DFT results

Task: estimate the GGA-PBE result for CuS2 in P21.
Answer: mass density 1.56 g/cc, crystal binding energy relative to isolated atoms 3.24 eV/atom and total density of states (TDOS) at E_F 0.78 per eV per atom
Experiment gives CuS2 (pyrite type, Pa-3) a density of 4.24 g/cm³.

Task: estimate the r²SCAN+rVV10 result for AgTe3 in Im-3m, cubic.
Answer: mass density 7.27 g/cc, decomposition energy (negative if stable) 11 meV/atom, crystal binding energy relative to isolated atoms 2.69 eV/atom and total density of states (TDOS) at E_F 0.61 per eV per atom

Task: estimate the HSE06 hybrid DFT result for Au12S5Br2 in I-42m, tetragonal.
Answer: computed electronic band gap 1.87 eV

Q: What does r2SCAN meta-GGA give for Li2RuSbO6 in Pnn2?
A: The largest local moment is 1.53 μB, the saturation magnetisation μ_0M_s is 0.00 T and the E(lowest non-FM order) − E(FM) is -34 meV per magnetic atom.

Task: estimate the r²SCANh result for Ra2LaBiO6 in R-3.
Answer: computed electronic band gap 3.62 eV

Q: What does r2SCAN meta-GGA give for Ra2AgO4 in I4/mmm, tetragonal?
A: The net magnetic moment μ is 0.00 μ_B/atom.

Task: estimate the r2SCAN meta-GGA result for SrZn2P2 in Pnma.
Answer: mass density 4.66 g/cc, decomposition energy (negative if stable) 22 meV/atom and crystal binding energy relative to isolated atoms 3.12 eV/atom

Task: estimate the r²SCAN+U result for Fe2GaMoO6 in R3, rhombohedral.
Answer: computed minimum direct energy gap 1.73 eV

Q: What does DD-r²SCANH with spin-orbit coupling give for ZnZrTa2O8 in P2, monoclinic?
A: The offset of the lowest direct gap above the band gap computed with DD-r²SCANH is 0.17 eV.

Q: What does r2SCAN meta-GGA give for Ni3BiSbSe2 in R-3m?
A: The formation energy from the elements is -0.16 eV/atom.

Task: estimate the r²SCAN+U result for Ca5Fe3O12 in P-1.
Answer: mean atomic volume 11.4 Å³ per atom

Task: estimate the r2SCAN meta-GGA result for SbSeI in Pnma.
Answer: mean atomic volume 36.0 Å³ per atom
In the lab, it shows a volume of 31.15 Å³/atom (diffraction).

Task: estimate the HSE06 hybrid DFT result for CuAl3Te5 in C2221, orthorhombic.
Answer: computed electronic band gap 1.60 eV

Q: What does GGA-PBE give for CsPrCdTe3 in Cmcm?
A: The formation energy from the elements is -1.12 eV/atom.

Q: What does r²SCAN+U+rVV10 give for KNiCl3 in Pnma?
A: The E(lowest non-FM order) − E(FM) is -109.2 meV per magnetic atom.

Q: What does r²SCAN+rVV10 give for La(CN2)I in P21/m?
A: The shear modulus G is 13 GPa and the Young's modulus is 34 GPa.

Q: What does r2SCAN meta-GGA give for FeBe3 in I4/mmm, tetragonal?
A: The mean atomic volume is 8.5 Å³ per atom.

Task: estimate the r2SCAN meta-GGA result for MnNi2Be in P4/mmm.
Answer: net magnetic moment μ 0.00 μ_B/atom

Q: What does r²SCAN+rVV10 give for CsMgP in P4/nmm, tetragonal (gap: HSE06, wavelength: 589, thickness: 500)?
A: The computed E_P at the smallest direct gap is 0.00 eV.

Task: estimate the r²SCAN+U result for kotoite-type Co3(BO3)2.
Answer: computed electronic band gap 3.06 eV

Q: What does HSEsol give for orthorhombic CsSnBr3 in Pnma?
A: The computed electronic band gap is 1.04 eV.

Task: estimate the r2SCAN meta-GGA result for Li3LuY2As4 in R-3m, rhombohedral.
Answer: shear modulus G 55.7 GPa and Young's modulus 132 GPa

Task: estimate the r2SCAN meta-GGA result for otavite (CdCO3).
Answer: K_0 107 GPa
Experiment gives it a bulk modulus of 97 GPa (calcite structure, powder, 300 K, high-pressure energy-dispersive XRD).

Q: What does r²SCAN+U give for Li3Ni4F18 in P321, trigonal?
A: The formation energy from the elements is -1.95 eV/atom.

Task: estimate the HSE06 hybrid DFT result for SbSF in P21.
Answer: computed minimum direct energy gap 2.02 eV

Task: estimate the r²SCAN+rVV10 result for SrBi2 in P21/m, monoclinic.
Answer: formation energy from the elements -0.73 eV/atom

Q: What does r²SCAN+rVV10 give for TlInCl2 in P21, monoclinic?
A: The mass density is 5.43 g/cc and the crystal binding energy relative to isolated atoms is 3.00 eV/atom.

Q: What does r²SCAN+rVV10 give for Rb2VI2Br4 in Fmmm, orthorhombic?
A: The computed minimum direct energy gap is 0.40 eV.

Task: estimate the r²SCAN+rVV10 result for FeTcI6 in Pm.
Answer: formation energy from the elements -0.24 eV/atom

Q: What does r²SCAN+U+rVV10 give for SrGdMnO4 in I4mm, tetragonal?
A: The computed electronic band gap is 0.00 eV.

Q: What does r2SCAN meta-GGA give for CaCoGe in Pnma?
A: The decomposition energy (negative if stable) is 163 meV/atom and the total density of states (TDOS) at E_F is 0.52 per eV per atom.

Task: estimate the r²SCAN+rVV10 with independent particles and HSE06's gap, at long wavelengths result for LiTl2AgTe2 in P-4m2 (gap: HSE06, wavelength: 589, thickness: 500).
Answer: index of refraction n(λ → ∞) at the independent-particle level 3.31 and independent-particle birefringence Δn in the long-wavelength limit 0.111